DFT results

Task: estimate the DFT (PBEsol) result for PbSb2O6-type CaSb₂O₆ (uniaxial strain ε = +1.5% along [1-100]).
Answer: mean strain normal to the load axis -0.530 %

Task: estimate the DFT (PBEsol) result for a sheet of Hf1 S8 Sn3.
Answer: E_vac − E_CBM 5.86 eV

Q: What does DFT-LDA give for Cd1 Sn1 Te2 in Cmmm, #65 (+1.5% [010]/[001] shear strain) (remark: doubtful)?
A: The near-Fermi-level density of states (DOS, window half-width ≈ 0.4 eV) is 0.214 states/eV per atom.

Task: estimate the DFT (PBE) result for Ag2GeS3 in Cc.
Answer: mean Ag-site bond distance (CN = 4) 2.566 angstrom

Task: estimate the DFT (PBEsol) result for ordered CuInS₁.₅Se₀.₅ in C2, #5.
Answer: a 12.49 angstrom, unit-cell parameter b 5.555 angstrom, lattice parameter c 5.553 angstrom, ρ_calc 5.114 g/cm³, mean nearest-neighbour distance 2.350 angstrom and cell angle beta (conventional cell) 116.3 degrees

Q: What does DFT (PBEsol) give for Al1 O4 Ta1 in P-4m2, #115?
A: The E_f is -2.84 eV atom⁻¹.

Task: estimate the DFT (PBEsol) result for Fe6 Ge6 Zr1 in P6/mmm, #191 (ε_biax = -1.2% in the (11-20) plane).
Answer: average volume per atom 12.8 Å³ per atom
Experimentally, unstrained Fe6 Ge6 Zr1 (P6/mmm) has a volume of 13.59 Å³/atom (diffraction).

Q: What does DFT (PBEsol) give for As2 Cl12 Cs4 Mn1 in R-3m, #166 (uniaxial strain ε = -1.5% along [1-100])?
A: The lattice parameter c is 35.59 angstrom, the ρ_calc is 3.582 g/cm³, the mean nearest-neighbour distance is 2.643 angstrom, the minimum distance from Cl to its nearest neighbors is 2.336 angstrom, the distance from chlorine to the furthest atom in its first coordination sphere is 2.724 angstrom and the mean strain normal to the load axis is 0.392 %.

Q: What does PBE+U give for LuEu2Ni7C2 in P63/mmc?
A: The a is 5.137 angstrom and the lattice parameter c is 14.31 angstrom.

Q: What does PET-OMat-S+D3(BJ) (machine-learned potential) give for ordered Ga₀.₇₅In₀.₂₅As₀.₇₅Sb₀.₂₅ in Cm, #8?
A: The E_f is -0.19 eV atom⁻¹.

Q: What does PET-OMat-S (machine-learned potential) give for Ga1 N1 (ε_biax = -2% in the (0001) plane)?
A: The elastic strain energy is 12.40 meV per atom and the average in-plane normal stress (+ tensile, − compressive) is -8.669 GPa.

Q: What does DFT (PBE) give for rhombohedral BaTiO₃ (ε_biax = +1.2% in the (0001) plane)?
A: The (0001) out-of-plane strain is -0.297 %.

Task: estimate the DFT-LDA result for AgScNb2O7 in I-4m2 (at 2.5 GPa) (remark: doubtful: the gap is so narrow that the bands may be crossed or inverted).
Answer: computed min. direct gap 0.101 eV

Q: What does PET-OMat-S (machine-learned potential) give for a sheet of ordered W₀.₅Mo₀.₅Se₂ (uniaxial strain of +2.4% parallel to the shortest primitive vector, no Poisson relaxation)?
A: The elastic strain energy is 5.500 meV per atom and the uniaxial stress (tension positive) is 2.250 N/m.

Task: estimate the DFT (PBE) result for Mg1 O6 Zn5 in R3, #146 (ε_biax = -2% in the (0001) plane).
Answer: (0001) out-of-plane strain 1.836 %

Task: estimate the PET-OMat-S (machine-learned potential) result for Co1 Ni2 Pt1 in R3m, #160.
Answer: compression modulus 206 GPa